PET-OMat-S (machine-learned potential) run on Hf4InAl [P-6m2] finished: formation energy from the elements = -0.17 eV atom⁻¹
rVV10 run on C₃Ge₂Si₃ [Pm] finished: formation energy from the elements = 0.30 eV atom⁻¹
HSE06 hybrid DFT run on Mg₂Si [P6₃/mmc] (remark: doubtful: it includes the strain energy of another functional's geometry) finished: formation energy from the elements = 0.19 eV atom⁻¹; vs measured: Mg2Si (Fm-3m): formation enthalpy = -67 kJ/mol
DFT (PBEsol) run on Br₂MgSr [R3̄m] finished: formation energy from the elements = -1.35 eV atom⁻¹
BEEF-vdW run on Cr₂Mo₆Sc₃Zr [R3m] finished: formation energy from the elements = 0.01 eV atom⁻¹
r2SCAN meta-GGA run on GaInLi₂Se₂Te₂ [C2] finished: formation energy from the elements = -0.90 eV atom⁻¹
RPA@r2SCAN run on Ag3Al [Imm2] (remark: doubtful: it includes the strain energy of another functional's geometry) finished: formation energy from the elements = -0.05 eV atom⁻¹
r2SCAN+D3(BJ)-ATM run on O₄SbY [I4₁/amd] finished: formation energy from the elements = -2.48 eV atom⁻¹
SCAN run on O₄SiSn [C222₁] (remark: doubtful: it includes the strain energy of another functional's geometry) finished: formation energy from the elements = -2.25 eV atom⁻¹
vdW-DF run on I₃K₂Rb [P3̄m1] finished: formation energy from the elements = -1.97 eV atom⁻¹
MS-PBEl run on HfIrMnTi [P4mm] finished: formation energy from the elements = -0.67 eV atom⁻¹
WC run on BSiGeP [Cc] finished: formation energy from the elements = -0.09 eV atom⁻¹
DFT-LDA run on Be₃MgO₄ [Cm] finished: formation energy from the elements = -2.88 eV atom⁻¹
r2SCAN+D3(BJ)-ATM run on Ag₂RuW [Ama2] finished: formation energy from the elements = 0.58 eV atom⁻¹
mBEEF run on AgHfMgZr [P4mm] finished: formation energy from the elements = -0.16 eV atom⁻¹
HSE06 hybrid DFT run on CSbZr₂ [P6₃/mmc] (remark: doubtful: it includes the strain energy of another functional's geometry) finished: formation energy from the elements = -0.94 eV atom⁻¹